Calculated properties

## rhombohedral Ra2MgB6O12 (space group R-3)
hybrid DFT (HSE06) results
calculated band gap Eg: 6.82 eV

## monoclinic C7H4F2O2 (space group P21/c)
hybrid DFT (HSE06) results
calculated band gap Eg: 4.11 eV

## rhombohedral SrTaF6 (space group R-3m)
DFT (r2SCAN) results
calculated band gap Eg: 1.03 eV

## AcFeTh2N5 (space group I4/mcm)
DFT (r2SCAN) results
calculated band gap Eg: 0.00 eV

## monoclinic BaAg2Se2 (space group C2/c)
hybrid DFT (HSE06) results
calculated band gap Eg: 1.93 eV

## orthorhombic LaMg4Ir (space group Pmma)
DFT (r2SCAN) results
calculated band gap Eg: 0.00 eV

## rhombohedral LaBiO3 (space group R-3)
hybrid DFT (HSE06) results
calculated band gap Eg: 4.09 eV

## Ce4TiO4Se4 (space group C2/m)
DFT (r2SCAN) results
calculated band gap Eg: 0.00 eV

## PbTiO3 (space group R-3c)
hybrid DFT (HSE06) results
calculated band gap Eg: 2.68 eV

## tetragonal Hg3BeSe4 (space group I-42m)
hybrid DFT (HSE06) results
calculated band gap Eg: 0.80 eV

## trigonal Sc2ZrN3 (space group P-3m1)
DFT (r2SCAN) results
calculated band gap Eg: 0.00 eV

## orthorhombic Sr2SiS4 (space group Pnma)
DFT (r2SCAN) results
calculated band gap Eg: 3.47 eV
expt.: Sr2SiS4 (P21/m): optical gap = 4.35 eV (roughly, the onset of absorption, at an unstated temperature, by diffuse reflectance, on a powder)

## BiCu2Se3 (space group Cc)
hybrid DFT (HSE06) results
calculated band gap Eg: 0.00 eV

## tetragonal La2Cu4Zn3In (space group P-4m2)
DFT (r2SCAN) results
calculated band gap Eg: 0.00 eV

## cubic Rb4NaHg3F12 (space group Im-3m)
hybrid DFT (HSE06) results
calculated band gap Eg: 0.00 eV

## orthorhombic BaSn2O3 (space group Pnn2)
hybrid DFT (HSE06) results
calculated band gap Eg: 1.24 eV

## monoclinic AcBiAs2 (space group Pm)
hybrid DFT (HSE06) results
calculated band gap Eg: 0.33 eV

## Ba2PaScAs4 (space group P2/m)
hybrid DFT (HSE06) results
calculated band gap Eg: 0.41 eV

## monoclinic Ti2Mo4Ge3C3 (space group C2/c)
DFT (r2SCAN) results
calculated band gap Eg: 0.00 eV

## PdPS4 (space group P-1)
hybrid DFT (HSE06) results
calculated band gap Eg: 0.00 eV

## cubic double perovskite Cs2AgSbI6
hybrid DFT (HSE06) results
calculated band gap Eg: 0.85 eV

## orthorhombic Y2Rh2Ir3B4 (space group Fmmm)
DFT (r2SCAN) results
calculated band gap Eg: 0.00 eV

## tetragonal NaPuAsO (space group P4/nmm)
hybrid DFT (HSE06) results
calculated band gap Eg: 0.00 eV

## rhombohedral SrTcF6 (space group R-3)
hybrid DFT (HSE06) results
calculated band gap Eg: 4.33 eV

## MgMn2Si4O12 (space group C2)
hybrid DFT (HSE06) results
calculated band gap Eg: 2.99 eV

## Cs2Ag(CO3)2 (space group C2/m)
hybrid DFT (HSE06) results
calculated band gap Eg: 1.82 eV

## tetragonal Cs2CuMnBr6 (space group P4/nmm)
r2SCAN+U+rVV10 results
calculated band gap Eg: 0.30 eV

## orthorhombic SrZr2F11 (space group Ibam)
hybrid DFT (HSE06) results
calculated band gap Eg: 0.00 eV

## hexagonal V4InAlC2 (space group P-6m2)
DFT (r2SCAN) results
calculated band gap Eg: 0.00 eV

## rhombohedral KPt2Te3 (space group R-3m)
hybrid DFT (HSE06) results
calculated band gap Eg: 0.86 eV

## monoclinic K2MnRh2S6 (space group C2/m)
DFT (r2SCAN) results
calculated band gap Eg: 1.06 eV

## Al2TiO5 (space group Cmc21)
hybrid DFT (HSE06) results
calculated band gap Eg: 5.03 eV